Simulation summary

| compound | space group | case | theory | remark | V/N [Å³ per atom] | experiment |
|---|---|---|---|---|---|---|
| trigonal BaSi2 | P-3m1 | -1.5% biaxial strain in the (0001) plane | r2SCAN+D3(BJ) | - | 24.8 | unstrained BaSi2 (P-3m1): volume = 25.20 Å³/atom (diffraction) |
| orthorhombic Au4AgSn3 | Pmm2 | - | optB88-vdW | doubtful: it relaxed to a cell whose proportions differ from the given one's by over 8% | 23.3 | - |
| orthorhombic FePt | Amm2 | - | DFT (r2SCAN) | - | 14.0 | FePt (P4/mmm): volume = 13.80 Å³/atom (diffraction) |
| orthorhombic CN2OS2 | P2_12_12_1 | at 4 GPa | HSE06+D3(BJ) | - | 14.3 | - |
| hexagonal VSe | P6_3/mmc | -2% uniaxial strain along [0001] | DFT (r2SCAN) | not the ground state | 19.1 | unstrained VSe (P63/mmc): volume = 16.59 Å³/atom (diffraction) |
| orthorhombic BiMoN3 | Cmcm | -2% biaxial strain in the (001) plane | PET-OMat-S (machine-learned potential) | - | 14.3 | - |
| rhombohedral ZnCrF6 | R-3 | +1.2% uniaxial strain along [0001] | HISS | - | 12.8 | - |
| rhombohedral KPbSeI | R3m | - | rMS-RPBEl | - | 38.4 | - |
| rhombohedral Cs3K2AgSb2 | R-3m | -3% biaxial strain in the (0001) plane | DFT (LDA) | - | 35.9 | - |
| BaAu2BP | I4mm | - | DFT (r2SCAN) | - | 22.9 | - |
| monoclinic In3N2 | C2/m | - | r2SCAN+D3(BJ) | - | 15.1 | - |
| rhombohedral Ga5P2As2Sb | R3m | - | DFT (r2SCAN) | - | 22.9 | - |
| cubic V6SiAs | Pm-3 | - | PET-MAD-S 1.6 (machine-learned potential) | - | 12.9 | - |
| rhombohedral Ga5PAs3Sb | R3m | - | PET-OMat-S (machine-learned potential) | - | 24.4 | - |
| TaRu2Si | P4/mmm | - | PET-MAD-S 1.6 (machine-learned potential) | - | 14.0 | - |
| HfPdCuSn2 | I-4m2 | - | HSE12s+SOC | - | 19.3 | - |
| monoclinic Na2La2SeS3 | Cm | - | DFT-PBEsol | - | 25.5 | - |
| monoclinic Cs2Te5 | C2/m | - | DFT (r2SCAN) | - | 43.7 | - |
| tetragonal K2CdGeO4 | I-4 | - | vdW-DF-C09 | - | 16.3 | - |
| tetragonal Ag2CuAsSe4 | I-4 | - | HSEsol | - | 23.6 | - |
| orthorhombic CdCu2O3 | Pmmn | - | DFT (r2SCAN) | - | 11.8 | - |
| CaLa2Al2 | Cmmm | - | PET-MAD-S 1.6 (machine-learned potential) | - | 31.5 | - |
| Mg2La3In | P4/mmm | - | SevenNet-0 (machine-learned potential) | - | 31.1 | - |
| Si5GeSn4 | R3m | - | LAK | - | 27.1 | - |
| orthorhombic Ti2GaB3 | Imm2 | - | DFT-PBEsol | - | 10.2 | - |
| Sc2HgAl | P4/mmm | - | hybrid DFT (HSE06) | - | 20.5 | - |
| Cd2HgZn3S6 | P3m1 | +1% biaxial strain in the (10-10) plane | DFT-PBEsol | - | 22.1 | - |
| tetragonal Li5AgSb2O8 | P-4 | - | MACE-MPA-0 (machine-learned potential) | - | 12.5 | - |
| orthorhombic ZnPt2In | Pmm2 | -0.5% biaxial strain in the (010) plane | rMS-RPBEl | - | 15.9 | - |
| BeCd3Te2Se2 | Cmm2 | - | MACE-MPA-0+D3(BJ) (machine-learned potential) | - | 28.0 | - |
| SrGaSb | P3m1 | - | PET-OMat-S+D3(BJ) (machine-learned potential) | - | 28.7 | - |
| AlCo6P4 | P-6m2 | - | DFT-PBEsol | - | 10.9 | - |